Computed values

compound & space group & case & functional & remark & result & measured \\
\hline
tetragonal Al3 Co1 Ni1 Ti1 & #139 & - & LDA & - & DOS near E$_{F}$ (about ±0.4 eV) 0.704 states/eV per atom; highest spin moment of any atom 0.000 μ_B; spin polarization near E$_{F}$ -4.00 % & - \\
cubic Bi1 Ir1 S1 & #198 & - & DD-PBE0+SOC & - & calculated lowest direct band-gap energy E$_{dir}$ 1.168 eV & - \\
monoclinic Al1 Ga1 S1 Se2 & #9 & - & r2SCAN+D4 & - & direction-averaged hole mass m$_{h}$ (harmonic mean) 0.505 m0 & - \\
Pd2B & P63/mmc & - & PBEsol & - & atomic volume 12.1 Å^3/atom & Pd2B (Pnnm): volume = 12.47 Å³/atom (diffraction) \\
tetragonal In2 Ni3 W1 & #123 & - & AM05 & - & DOS near E$_{F}$ (about ±0.2 eV) 0.687 states/eV per atom & - \\
L12 ScIr3 & Pm-3m & - & r2SCAN & - & DOS near E$_{F}$ (about ±0.2 eV) 0.991 states/eV per atom; Fermi velocity averaged over the Fermi surface 4.072 10⁵ m/s; VRH shear modulus G 121.0 GPa; Hill Young's modulus E$_{H}$ 315.0 GPa; elastic stiffness coefficient c$_{11}$ 355.6 GPa; elastic stiffness coefficient c$_{12}$ 219.9 GPa & - \\
cubic Ga1 In1 Y1 Zr1 & #216 & - & HSE06 & doubtful: it includes the strain energy of another functional's geometry & ΔE$_{f}$ -0.37 eV/atom & - \\
trigonal Se5 Te1 Zn6 & #156 & - & r2SCAN & without LO-TO splitting & highest-frequency Γ mode without LO–TO splitting 242 1/cm & - \\
monoclinic S2 Se4 Sn3 & #8 & (001) plane strained biaxially by +1.5% & PET-OMat-S+D3(BJ) (machine-learned potential) & - & strain-induced change in total energy 2.169 meV per atom; average in-plane stress (tensile positive) 0.879 GPa & - \\
orthorhombic N2 Ta1 Ti1 & #59 & using the TiMoN$_{2}$ cell parameters & r2SCAN & - & λ 0.429; electron mean free path (EMFP) at room temperature 5.824 nm & - \\
rhombohedral Bi2 Cd1 K2 Rb2 & #166 & - & PET-OMat-S (machine-learned potential) & - & bulk modulus K 10 GPa & - \\
Sr2Ag2PSb & Amm2 & - & HSE06 & doubtful & calculated bandgap energy 0.23 eV & - \\
rhombohedral S1 Se3 Sn5 Te1 & #160 & - & r2SCAN & - & ΔE$_{f}$ -0.38 eV/atom & - \\
YbNi2Si2 & I4/mmm & +1.5% biaxial strain in the (100) plane, other dimensions held & PBEsol & - & calculated bandgap energy 0.00 eV & - \\
cubic Al1 Ba2 O6 Ru1 & #225 & under +3% shear between [110] and [001] & HSE06 & not the ground state & calculated bandgap energy 1.87 eV & - \\
monoclinic In3 Pt2 & #12 & - & HSE06 & - & atomic volume 20.1 Å^3/atom & - \\